PtNb3Hf2 in R-3m, No. 166
functional: HSEsol
D(E) averaged from about 0.2 eV below to about 0.2 eV above EF: 0.529 states/eV per atom

Cu2AgAsSe4 in I-42m, No. 121
functional: r2SCAN meta-GGA
ΔEf: -0.2 eV per atom

CuNi in P-6m2, No. 187
functional: r2SCAN meta-GGA
mass per unit volume: 9.338 g/cc
avg. NN distance rNN: 2.470 Å
length of lattice vector a: 2.470 Å
length of lattice vector c: 4.112 Å
Ni-site bond length averaged over the 12 nearest neighbours: 2.486 Å

ZrNi2Hg3 in P6/mmm
functional: r2SCAN meta-GGA
remark: without LO-TO splitting
highest Γ-point phonon frequency: 260 1/cm

chalcopyrite MgSiAs2, ε_biax = -3% in the (001) plane
functional: HSE06 hybrid DFT
calculated Eg (direct): 2.127 eV
strain-induced change in total energy: 10.90 meV per atom
mean biaxial stress (tension positive): -2.567 GPa
expt.: unstrained MgSiAs2 (I-42d): band gap 1.83 eV

Cd2B in P-3m1, No. 164
functional: GGA-PBEsol
remark: without LO-TO splitting
highest Γ-point phonon frequency: 569 1/cm

BiLiS2 in R-3m, No. 166, +1.5% biaxial strain parallel to (0001), zero out-of-plane strain
functional: GGA-PBEsol
strain-induced change in total energy: 3.559 meV per atom
mean biaxial stress (tension positive): 1.820 GPa

Ge3Si2C in P3m1, No. 156, ε_biax = +0.8% in the (11-20) plane
functional: HSE06 hybrid DFT
D(E) averaged from about 0.2 eV below to about 0.2 eV above EF: 0.043 states/eV per atom

Al2P2SeS5 in Cm, No. 8
functional: r2SCAN+D3(BJ)
average bond length from Se to its 2 closest atoms: 2.400 Å
average bond length from S to its 2 closest atoms: 2.255 Å

GaBa2K2BO6 in Cm, No. 8
functional: SevenNet-0 (machine-learned potential)
highest Γ-point phonon frequency of the simulation cell: 1149 1/cm

VTi2Se4Te2 in C2/m
functional: rVV10
remark: without LO-TO splitting
highest Γ-point phonon frequency: 274 1/cm

In3GaAs4 in Pmm2
functional: rev-vdW-DF2
volume: 28 Å³/atom

CuNa2PS4 in I-4, No. 82
functional: PET-OMAD-S (machine-learned potential)
volume: 20 Å³/atom

Al4Ga3ZnFe4 in Imm2, No. 44
functional: EV93
D(E) averaged from about 0.4 eV below to about 0.4 eV above EF: 0.622 states/eV per atom

Al5Nb in Amm2, No. 38
functional: HSE06 hybrid DFT
volume: 16 Å³/atom

ZnMgSe2 in P-4m2, No. 115, under an applied pressure of 6 GPa
functional: PET-OMat-S (machine-learned potential)
volume: 23 Å³/atom

cubic Ni4N, -2.4% biaxial strain parallel to (001), zero out-of-plane strain
functional: OFR2
net magnetic moment μ: 0.2 μ_B/atom

SrBi2O6 in P-31m
functional: PET-OMAD-S (machine-learned potential)
volume: 16 Å³/atom
expt.: volume 15.77 Å³/atom (diffraction)

CuNi2 in P-3m1, No. 164
functional: r2SCAN+rVV10
D(E) averaged from about 0.4 eV below to about 0.4 eV above EF: 0.972 states/eV per atom
near-EF spin polarization: -66.42 %
maximum atom-resolved spin moment: 0.694 μB

BaHBrCl in Pm, No. 6, under an applied pressure of 2 GPa
functional: optB88-vdW
volume: 26 Å³/atom

PdInSn in F-43m
functional: HSE03
volume: 22 Å³/atom

CsNO2 in C2, No. 5
functional: GAM
calculated Eg (direct): 2.760 eV

Ga3RuMg2 in R-3m, No. 166, -3% biaxial strain parallel to (0001), zero out-of-plane strain
functional: SevenNet-l3i5 (machine-learned potential)
strain-induced change in total energy: 20.34 meV per atom
mean biaxial stress (tension positive): -7.010 GPa

GaPdLi2 in F-43m, No. 216
functional: r2SCAN meta-GGA
D(E) averaged from about 0.2 eV below to about 0.2 eV above EF: 0.346 states/eV per atom
average electron speed at the Fermi level: 8.985 10⁵ m/s

Cd3Be2STe4 in R3m, No. 160
functional: GGA-PBEsol
CBM effective mass: 0.13 m_e

Al4P2AsSb in Pmm2, No. 25
functional: HISS
bulk modulus B0: 81 GPa

Ca2SrSSe2 in Immm, No. 71, -3.6% biaxial strain parallel to (001), zero out-of-plane strain
functional: PET-MAD-S 1.6 (machine-learned potential)
remark: without LO-TO splitting
highest Γ-point phonon frequency: 267 1/cm

CuAu2FrSe2 in C2/m, No. 12
functional: r2SCAN+D3(BJ)
direction-averaged hole mass mh (harmonic mean): 0.503 m_e

CuSr2LiO4 in P4/mmm, No. 123, fixed LiSr2AgO4 cell
functional: r2SCAN meta-GGA
calculated Eg (direct): 0.901 eV

Ga2Ag2S3Te in P3m1, No. 156, under an applied pressure of 1 GPa
functional: rVV10
mass per unit volume: 4.968 g/cc
avg. NN distance rNN: 2.526 Å
Ag-site bond length averaged over the 4 nearest neighbours: 2.480 Å

ZrTi2GeO8 in Cmmm
functional: r2SCAN meta-GGA
calculated Eg (direct): 2.320 eV

Rb2CdF6 in Fm-3m
functional: r2SCAN meta-GGA
remark: doubtful: a missing or small moment may come from starting with too little spin, or none
D(E) averaged from about 0.2 eV below to about 0.2 eV above EF: 0.980 states/eV per atom